DFT results

- FeB-type YPt: r²SCAN resistivity × MFP, worst axis 24.2 ×10⁻¹⁶ Ω m²
- Ca2Ir2Si2B in C2/m: r²SCAN electric field gradient Vzz at B -2.62 ×10²¹ V/m², asymmetry parameter of the electric field gradient at B 0.29, modulus of the boron nuclear quadrupole coupling e²Qq/h 2.57 MHz, highest B NQR frequency 1.30 MHz
- sodium zinc phosphide Na4ZnP2 in R-3m, no. 166: r2SCAN+rVV10 effective mass of electrons in the (001) plane 0.27 m0, electron effective mass me* along the c direction 0.21 m0
- bismuth molybdenum oxide Bi6MoO12 in R-3, no. 148: r²SCAN electric field gradient Vzz at Bi -29.9 ×10²¹ V/m², asymmetry parameter of the electric field gradient at Bi 0.67, modulus of the bismuth nuclear quadrupole coupling e²Qq/h 305 MHz, highest Bi NQR frequency 48.9 MHz, electric field gradient Vzz at Mo 0.58 ×10²¹ V/m², asymmetry parameter of the electric field gradient at Mo 0.00
- barium iron oxide Ba2Fe7O18 in P-1, no. 2: r2SCAN+U m*_DOS (electrons) 2.7 m0, effective DOS Nc (T = 300 K) 1.1e+20 cm^-3, spacing of the two lowest conduction bands in the spin channel of the CBM 0.05 eV, mh 1.4 m0, hole density-of-states effective mass 2.1 m0, effective density of states for holes at T = 300 K 7.4e+19 cm^-3
- strontium aluminum hydride SrAl2H8 in C2/m, no. 12: r²SCAN m*_DOS (electrons) 0.61 m0, effective DOS Nc (T = 300 K) 1.2e+19 cm^-3, energy separation between the two lowest conduction bands 1.35 eV, mh 1.1 m0, hole density-of-states effective mass 3.5 m0, effective density of states for holes at T = 300 K 1.6e+20 cm^-3
- cesium actinium plutonium oxide Cs2AcPuO6 in Fm-3m, no. 225: r2SCAN+U mean atoms-in-molecules (AIM) basin volume for Cs 30.3 Å³, mean atoms-in-molecules (AIM) basin volume for Ac 21.9 Å³, mean atoms-in-molecules (AIM) basin volume for Pu 13.0 Å³, mean atoms-in-molecules (AIM) basin volume for O 15.1 Å³
- LiNbO3-type manganese metastannate: r2SCAN+U shifted to the HSE06 gap long-wavelength refractive index 2.01, optical dielectric constant 4.04, RI at 589 nm 2.11, zero-frequency electronic birefringence Δn(0) 0.054, birefringence at 589 nm 0.109, photon energy at which the direct absorption coefficient reaches 1 μm⁻¹ 2.24 eV
- C8H6BCl2N in P-1, no. 2: r2SCAN+rVV10 hole effective mass at 9° from the a axis 5.3 m0, effective mass of holes at 8° to the b-axis 9.2 m0
- Rh4SiSb3 in Pm: r²SCAN mean imaginary dielectric constant ε₂ due to interband transitions at wavelengths of 800 to 2500 nm 16
- K2CuP2O7 in P-421m, no. 113: r2SCAN+U modulus of the copper nuclear quadrupole coupling e²Qq/h 95.7 MHz, highest Cu NQR frequency 47.9 MHz, electric field gradient Vzz at P 6.21 ×10²¹ V/m², asymmetry parameter of the electric field gradient at P 0.45
- barium palladium platinum arsenide Ba2PdPt4As3 in P-4m2, no. 115: r²SCAN mean imaginary dielectric constant ε₂ due to interband transitions at wavelengths of 800 to 2500 nm 22
- RaBiBS4 in C2/m, no. 12: r²SCAN r²SCAN bandgap excluding SOC 2.32 eV
- Pt3Ge2Si2 in C2/m, no. 12: r²SCAN ε2^inter(0.5 eV) 43, ε2^inter(0.75 eV) 30, ε2^inter(1 eV) 29, ε2^inter(1.25 eV) 24, ε2^inter(1.5 eV) 21, ε2^inter(2 eV) 21
- Ga3AsTe2Se in Cm: r2SCAN+rVV10 per-atom electron population of the occupied Ga(4s) states 1.1, occupied Ga 4s band centre relative to the VBM -7.19 eV, per-atom electron population of the occupied Ga(4p) states 1.9, per-atom electron population of the occupied As(4s) states 1.5, occupied As 4s band centre relative to the VBM -11.16 eV, per-atom electron population of the occupied As(4p) states 3.6
- yttrium nickel silicide YNiSi3 in Cmmm, no. 65: r²SCAN V/N 16 Å^3/atom [measured: YNiSi3 (Amm2): volume 16.59 Å³/atom (diffraction)]
- barium erbium ruthenium oxide Ba4ErRu3O12 in Cm, no. 8: r²SCAN mean atoms-in-molecules (AIM) basin volume for Ba 22.8 Å³, mean atoms-in-molecules (AIM) basin volume for Er 11.9 Å³, mean atoms-in-molecules (AIM) basin volume for Ru 10.0 Å³, mean atoms-in-molecules (AIM) basin volume for O 13.0 Å³
- VRhIr2 intermetallic in Cmcm, no. 63, 193Ir Mössbauer spectrum: r²SCAN chemical isomer shift of Ir relative to iridium metal 0.91 mm/s
- Zr2MoNi intermetallic in P4/mmm, no. 123: r²SCAN ε2^inter(3 eV) 20, ε2^inter(5 eV) 13
- Sr4Rh intermetallic in Cmce, no. 64: r2SCAN+rVV10 bare conduction-electron plasma energy Ep 2.58 eV, smallest principal Drude plasma energy ħω_p 2.50 eV, lowest plasmon energy 5.48 eV, plasmonic quality factor −ε1/ε2 at 633 nm 0.63, solar absorptance αs (opaque) 41 %, daylight transmission at 10 nm thickness 50 %
- SrRh2Zn2 intermetallic in I4/mmm, no. 139: r²SCAN orbital-resolved DOS at EF for Sr 4d (eV⁻¹ per Sr atom) 0.26, orbital-resolved DOS at EF for Rh 4d (eV⁻¹ per Rh atom) 0.60, orbital-resolved DOS at EF for Zn 3d (eV⁻¹ per Zn atom) 0.017
- Zr4Co3Ni intermetallic in Pmm2, no. 25: r²SCAN V/N 16 Å^3/atom
- La2InSi2 in P4/mbm: r²SCAN heat of formation -0.8 eV/atom
- potassium calcium scandium bromide KCaScBr6 in P-31c, no. 163: r2SCAN+rVV10 shifted to the HSE06 gap long-wavelength refractive index 1.77, optical dielectric constant 3.13, RI at 589 nm 1.81, zero-frequency electronic birefringence Δn(0) 0.012, birefringence at 589 nm 0.013, V-number 27
- strontium lanthanum niobium oxide Sr2LaNbO6 in P21/c, no. 14: r²SCAN mean atoms-in-molecules (AIM) basin volume for Sr 16.9 Å³, mean atoms-in-molecules (AIM) basin volume for La 18.2 Å³, mean atoms-in-molecules (AIM) basin volume for Nb 9.0 Å³, mean atoms-in-molecules (AIM) basin volume for O 14.9 Å³
- FeNi6Pd2 intermetallic in C2/m, no. 12: r²SCAN mean atoms-in-molecules (AIM) basin volume for Fe 10.1 Å³, mean atoms-in-molecules (AIM) basin volume for Ni 11.0 Å³, mean atoms-in-molecules (AIM) basin volume for Pd 15.0 Å³
- Cu3P8S6Cl3 in Pnma: r²SCAN energy offset between the first and second valence bands 0.00 eV
- ZrPt5Si in P4/mmm: r²SCAN per-atom electron population of the occupied Zr(4d) states 2.9, barycentre of the filled part of the Zr 4d band referenced to the Fermi energy -4.31 eV, per-atom electron population of the occupied Pt(5d) states 9.0, barycentre of the filled part of the Pt 5d band referenced to the Fermi energy -4.28 eV, per-atom electron population of the occupied Si(3p) states 2.9, barycentre of the filled part of the Si 3p band referenced to the Fermi energy -5.63 eV
- auric iodide (AuI3) in P-1, no. 2: HSE calculated direct gap Eg^dir 1.03 eV, calculated Eg^SOC 0.68 eV, calculated direct gap Eg,dir with spin-orbit coupling included 1.00 eV
- LiHg2GaS4 in I-42m: r2SCAN + SOC SOC-induced valence-band spin splitting 8 meV, coefficient α of the SOC-induced valence-band spin splitting 0.20 eV Å, energy separation of the spin-split conduction bands 0.00 meV, linear spin-splitting coefficient of the conduction band 0.09 eV Å
- Y2ScAl intermetallic in P4/mmm, no. 123: r²SCAN mean atoms-in-molecules (AIM) basin volume for Y 21.5 Å³, mean atoms-in-molecules (AIM) basin volume for Sc 20.8 Å³, mean atoms-in-molecules (AIM) basin volume for Al 39.2 Å³
- Ba2La2NiW2O12 in R-3m, no. 166: r2SCAN+U V/N 13 Å^3/atom